rev-vdW-DF2 gives orthorhombic Sn2Zn4AuCuCa2 [Amm2, #38] a calculated bandgap energy of 0.0 eV. HSEsol gives monoclinic PbSnNb10 [C2/m, #12] (ε_[100] = -0.75%, uniaxial) a calculated bandgap energy of 0.0 eV. DFT-PBEsol gives cubic boron arsenide [F-43m, #216] (ε_[001] = -1.5%, uniaxial) a calculated bandgap energy of 0.8 eV. Experimentally, unstrained BAs (cubic (zinc blende), F-43m) has a band gap of 1.82 eV (single crystal, 300 K, UV-visible absorption). hybrid DFT (HSE06) predicts that TaTiN2 [Pmn21] (on the lattice of TaWN2) has a calculated bandgap energy of 0.0 eV.